Computed values

PBEsol run on Ti₂MoCN₂ [P-3m1], +0.8% uniaxial strain parallel to [1-100] finished: volume = 9.7 Å³/atom
PET-MAD-S 1.6 (machine-learned potential) run on rhombohedral LaAlO₃ [R-3c], (0001) in-plane biaxial strain of -2% (remark: doubtful) finished: volume = 10.5 Å³/atom; vs expt.: unstrained LaAlO3 (R-3c): volume 10.85 Å³/atom (diffraction)
PBE+D3(BJ) run on SnGeSSe₃ [P3m1], -1% uniaxial strain parallel to [1-100] finished: volume = 23.1 Å³/atom
MACE-MPA-0 (machine-learned potential) run on MnFeCo6 [P4/mmm] finished: volume = 11.3 Å³/atom
PBE run on La6AlPb [P4/mmm] finished: volume = 32.1 Å³/atom
PET-OMAD-S (machine-learned potential) run on Li₂TaAsO₆ [R-3] finished: volume = 9.7 Å³/atom
PBEsol run on NiAs-type CuSn finished: volume = 18.3 Å³/atom; vs expt.: volume 19.33 Å³/atom (diffraction)
PBEsol run on NaAlNBr [R3m], at p = 2 GPa finished: volume = 21.2 Å³/atom